Within r²SCAN, ordered CdS0.5Te0.5 (Cm) (+1% biaxial strain in the (010) plane) is found to have a longest distance from Cd to its first shell of neighbours of 2.861 Å and a strain normal to the (010) plane of -0.925 %.
Al2GaN3 (Pm) (+1% uniaxial strain along [010]) was studied in PBE, where its hole mass (harmonic mean over directions) equals 0.622 m_e, its energy relative to the unstrained cell equals 0.967 meV/atom and its uniaxial stress, positive in tension equals 2.885 GPa.
AlGa2In2As5 (Cm) (+0.5% uniaxial strain along [001]) was studied in r²SCAN, where its lattice constant a equals 21.49 Å, its lattice constant b equals 4.120 Å, its lattice constant c equals 5.862 Å, its density equals 5.123 g/cm³, its mean distance to the nearest neighbour equals 2.488 Å and its shortest distance from In to its first shell of neighbours equals 2.606 Å.
Within rev-vdW-DF2, ordered Hf0.5Ti0.5O2 (P-421m) (-0.5% uniaxial strain along [100]) is found to have a volume of 11.4 Å³ per atom.
Within PBE, AlScO3 (R32) (remark: doubtful) is found to have a hole mass (harmonic mean over directions) of 1.786 m_e.
A sheet of ordered W0.5Mo0.5S2 (+2% uniaxial strain in its plane, at right angles to a shortest lattice vector) was studied in SevenNet-0 (machine-learned potential), where its energy relative to the unstrained cell equals 2.988 meV/atom and its uniaxial stress, positive in tension equals 1.628 N/m.
Ag2PbSnTe4 (I-4) was studied in PET-OMAD-S (machine-learned potential), where its volume equals 35.7 Å³ per atom.
NiCo5Ru (Cm) (-2.4% uniaxial strain along [010]) was studied in PBE, where its lattice constant a equals 8.397 Å, its lattice constant b equals 2.468 Å, its lattice constant c equals 7.660 Å, its density equals 9.565 g/cm³, its mean distance to the nearest neighbour equals 2.468 Å and its shortest distance from Ni to its first shell of neighbours equals 2.468 Å.
Within PBE, HfO2 (Pca21) (+1% biaxial strain in the (001) plane) is found to have a mean electron mass of 1.94 electron masses.
Within PET-OMat-S (machine-learned potential), GeSc2SeTe3 (Imm2) (+1.6% uniaxial strain along [010]) is found to have a volume of 28.8 Å³ per atom.
orthorhombic NiGe (Pnma) was studied in LDA, where its volume equals 12.8 Å³ per atom. As measured, it has a volume of 13.40 Å³/atom (diffraction).
Within PET-MAD-S 1.6 (machine-learned potential), δ-WN (P-6m2) (+2% biaxial strain in the (0001) plane) is found to have a lowest optical phonon at the zone centre (negative if imaginary) of 382.5 cm⁻¹.
Al2CuMn (P4/mmm) was studied in r²SCAN (remark: doubtful: it includes the strain energy of another functional's geometry), where its energy of formation equals -0.28 eV per atom.
FeCoMnNi (Pmmm) (on the lattice of FeCoPtNi) was studied in PBEsol, where its net moment equals 1.87 μB per atom. Experiment gives unstrained FeCoMnNi (fcc, Fm-3m) a saturation moment per atom of 0.19 μB (as-cast, not at 0 K).
Within PBEsol, SnZn3O4 (Cm) (remark: doubtful) is found to have a hole mass (harmonic mean over directions) of 1.493 m_e.
Within PBEsol, BiTl (Pm-3m) (at 1 GPa) is found to have a volume of 28.7 Å³ per atom.